Within GGA-PBE, ordered Hf0.5Zr0.25Ti0.25S2 [No. 111] is found to have a calculated band gap of 0.66 eV.
Within GGA-PBEsol, CoNiSi4 [No. 166] (+1% strain along [1-100], no Poisson relaxation) is found to have a calculated band gap of 0.00 eV.
Within B3LYP, GeZnO2 [P3m1] is found to have a calculated band gap of 1.65 eV.
rutile SnO2 [No. 136] (pressurized to 6 GPa) was studied in GGA-PBE, where its calculated band gap equals 0.95 eV. In the lab, SnO2 (rutile, P42/mnm) at ambient pressure shows a band gap of 3.7 eV (0 K).
Within GGA-PBE, a sheet of Pb3GeSSe7 (on the lattice of Sn3GeSSe7) is found to have a calculated band gap of 0.00 eV.
B20 PtAl [No. 198] was studied in LAK, where its calculated band gap equals 0.00 eV. When PtAl (P213) is measured, the band gap is 0 eV (cubic chiral B20 (FeSi type), metallic, no gap).
Hf5S6Se4 [P-3m1] (P-3m1 order with 40% unlike pairs) was studied in DFT-LDA, where its calculated band gap equals 0.40 eV. Experiment gives HfS1.2Se0.8 (alloy, CdI2-type layered hexagonal, P-3m1) a band gap of 1.66 eV (300 K, optical absorption).
Within HSEsol, Bi3AlO6 [No. 146] is found to have a calculated band gap of 3.35 eV.